Crystal, Space group, Case, experiment, Method, Remark, Result
NaPb, P4/mmm, -, -, GGA-PBE, -, elastic Debye temperature 143.4 K
K2MgHfO4, C2/m, -, -, GGA-PBE, -, mean electron effective mass 0.81 electron masses
titanium dioxide, P3221, "(11-20) biaxial strain, ε_∥ = +2.4%, ε_⊥ = 0", "unstrained TiO2 (anatase, I41/amd): smallest direct gap = 3.98 eV (experiment quoted from earlier work)", HSE, -, theoretical smallest direct gap 4.840 eV
CdI2-type tin diselenide, -, shear strain of +3% between the [1-100] and [11-20] directions, -, PBE+D3(BJ), without LO-TO splitting, highest zone-center phonon frequency 240 cm⁻¹